Task: estimate the rev-vdW-DF2 result for rock-salt PbSe [Fm-3m].
Answer: Hill-averaged shear modulus G<sub>H</sub> 28.70 GPa, modulus of elasticity (Hill average) 72.33 GPa, C11 129.8 GPa, C12 10.50 GPa and C44 16.73 GPa
Experimentally, it has a shear modulus of 25.4 GPa, a Young's modulus of 65.2 GPa (300 K, ultrasonic pulse-echo), a C11 of 123.7 GPa (rock salt, 298 K), a C12 of 19.7 GPa (rock salt, 77.4 K) and a C44 of 15.9 GPa (300 K).

Task: estimate the HSE06@PBE result for orthorhombic Na<sub>3</sub>Ag<sub>2</sub>F<sub>5</sub> [Immm, orthorhombic] (under uniaxial strain of +2% in the [001] direction).
Answer: calculated min. direct gap 3.361 eV

Task: estimate the PBEsol+D3(BJ) result for orthorhombic CsCu<sub>2</sub>I<sub>3</sub> [Cmcm, orthorhombic].
Answer: CBM effective mass 0.27 m₀

Task: estimate the GGA-PBE result for orthorhombic HgMgSeTe [Pmm2, orthorhombic].
Answer: volume per atom 32 Å³ per atom

Task: estimate the GW (G0W0@LDA) result for orthorhombic GeSiO<sub>4</sub> [Cmmm, orthorhombic] (under uniaxial strain of +3% in the [010] direction, other dimensions fixed).
Answer: calculated min. direct gap 5.029 eV

Q: What does r2SCAN meta-GGA give for monoclinic CdMnSe<sub>2</sub> [Pm, monoclinic] (remark: doubtful)?
A: The harmonic average of the effective mass of holes over crystal directions is 0.432 m₀.

Q: What does GGA-PBE give for orthorhombic SrTiO<sub>2</sub>Se [Pmm2, orthorhombic]?
A: The volume per atom is 18 Å³ per atom.

Q: What does r2SCAN meta-GGA give for monoclinic Pt<sub>3</sub>PdGe<sub>2</sub>Si<sub>2</sub> [Pm, monoclinic]?
A: The D(E) averaged from about 0.2 eV below to about 0.2 eV above E<sub>F</sub> is 0.236 states/eV per atom.

Q: What does r2SCAN meta-GGA give for rhombohedral GeS [R3m, rhombohedral] (remark: doubtful: it relaxed to a cell whose proportions differ from the given one's by over 8%)?
A: The calculated E<sub>g</sub> is 0.5 eV.
In the lab, GeS (Pnma) shows a band gap of 1.6 eV.

Q: What does PBE+D3(BJ) give for hexagonal InGaSSe [P-6m2, hexagonal] (+2% biaxial (0001) strain at constant perpendicular cell length)?
A: The strain energy per atom is 5.974 meV/atom and the average in-plane stress (tensile positive) is 1.938 GPa.

Task: estimate the r2SCAN meta-GGA result for TaNbMoP3 [Amm2] (-1% uniaxial strain along [100]).
Answer: D(E) averaged from about 0.4 eV below to about 0.4 eV above E<sub>F</sub> 0.341 states/eV per atom, strain energy per atom 1.425 meV/atom and longitudinal stress in uniaxial tension (+) or compression (−) -3.192 GPa

Q: What does GGA-PBE give for Ruddlesden–Popper Ba<sub>3</sub>Zr<sub>2</sub>O<sub>7</sub>?
A: The volume per atom is 16 Å³ per atom.

Task: estimate the HSE06@PBE result for tetragonal Li<sub>2</sub>Pt<sub>4</sub>BiAsO<sub>8</sub> [P4mm, tetragonal].
Answer: calculated E<sub>g</sub> 1.6 eV

Q: What does GGA-PBE give for monoclinic Y<sub>2</sub>ScBN<sub>4</sub> [Cm, monoclinic]?
A: The volume per atom is 17 Å³ per atom.

Task: estimate the GGA-PBEsol result for tetragonal Sr<sub>6</sub>CN<sub>2</sub>Se [P4/mmm, tetragonal].
Answer: volume per atom 25 Å³ per atom

Q: What does PET-MAD-S 1.6+D3(BJ) (machine-learned potential) give for trigonal HgZnAsI [P3m1, trigonal] (remark: without LO-TO splitting)?
A: The top zone-centre optical mode is 249 1/cm.

Task: estimate the GGA-PBEsol result for collapsed tetragonal CaFe<sub>2</sub>As<sub>2</sub> [I4/mmm, tetragonal] ((110) plane strained biaxially by -2.4%).
Answer: calculated E<sub>g</sub> 0.0 eV

Q: What does GGA-PBEsol give for orthorhombic Li<sub>2</sub>TaNbO<sub>6</sub> [Amm2, orthorhombic]?
A: The cell length a is 5.628 Å, the unit-cell edge length b is 6.562 Å, the cell parameter along the c axis is 7.539 Å, the density ρ is 4.577 g cm⁻³, the average distance from each atom to its closest neighbor is 1.897 Å and the minimum first-shell distance around Nb is 1.776 Å.

Task: estimate the PBE+D3(BJ) result for NbWS2Te2 [P3m1] (+0.8% uniaxial strain along [1-100]).
Answer: volume per atom 21 Å³ per atom

Q: What does PW91 give for alpha-AuTi<sub>3</sub>?
A: The enthalpy of formation is -0.2 eV per atom.

Q: What does mBJ give for AuNaTe4 [P2/c] (remark: doubtful)?
A: The CBM effective mass is 0.42 m₀.

Q: What does EAM (force field) give for rhombohedral Ni<sub>2</sub>Al<sub>5</sub> [R-3m, rhombohedral]?
A: The volume per atom is 14 Å³ per atom.

Q: What does SevenNet-l3i5+D3(BJ) (machine-learned potential) give for rhombohedral Ge<sub>5</sub>SnN<sub>8</sub> [R-3m, rhombohedral]?
A: The lowest optical phonon frequency at Γ (imaginary shown as negative) is 96.70 1/cm.

Q: What does PBE+D3(BJ) give for orthorhombic Al<sub>3</sub>As<sub>2</sub>Sb [Imm2, orthorhombic]?
A: The volume per atom is 25 Å³ per atom.